crystal, space group, case, method, result, observed
Al2PAs, P3m1, -, GGA-PBEsol, lattice parameter a 3.937 Å; c lattice constant 6.469 Å, -
ordered Mg0.5Zn0.5Se, "R-3m, #166", "Li atom occupying a Zn lattice site (Li_Zn), 1 in every 7 substituted", r²SCAN, lattice parameter a 3.816 Å; c lattice constant 18.73 Å; mean dopant-site bond length (CN = 6) 2.744 Å; relative change in volume per atom 0.256 %, -
Ga2Al4As3Sb3, Cm, "Se substituting for Sb (site 1 of 3), 16.7% Se", r²SCAN, lattice parameter a 17.98 Å; b-axis length 4.180 Å; c lattice constant 8.409 Å; mean dopant-site bond length (CN = 4) 2.580 Å; relative change in volume per atom -1.211 %, -
ordered CuGaS1.5Se0.5, "C2, #5", "Pd atom occupying a Cu lattice site (Pd_Cu), 25% Pd substitution", GGA-PBEsol, lattice parameter a 12.03 Å; b-axis length 5.389 Å; c lattice constant 5.408 Å; mean dopant-site bond length (CN = 4) 2.380 Å; relative change in volume per atom 1.560 %, -
YScTa2O8, "P2, #3", -, r²SCAN, lattice parameter a 4.967 Å; b-axis length 5.676 Å; c lattice constant 5.190 Å; ρ_calc 7.090 g/cc; mean distance to the closest neighbouring atom 1.963 Å; lattice angle β of the conventional cell 93.26 °, -
SnPbGe2, "Pmn21, #31", -, GGA-PBEsol, lattice parameter a 4.384 Å; b-axis length 8.791 Å; c lattice constant 6.212 Å; ρ_calc 6.536 g/cc; mean distance to the closest neighbouring atom 2.668 Å; closest atom–atom distance 2.649 Å, -
AgNO3, R3c, -, GGA-PBEsol, lattice parameter a 5.091 Å; c lattice constant 16.98 Å, "a = 5.16, c = 16.58 Å (diffraction structure determination)"
LaAuO2, R-3m, -, GGA-PBE, lattice parameter a 3.901 Å; c lattice constant 18.00 Å; ρ_calc 7.724 g/cc; mean distance to the closest neighbouring atom 2.132 Å, -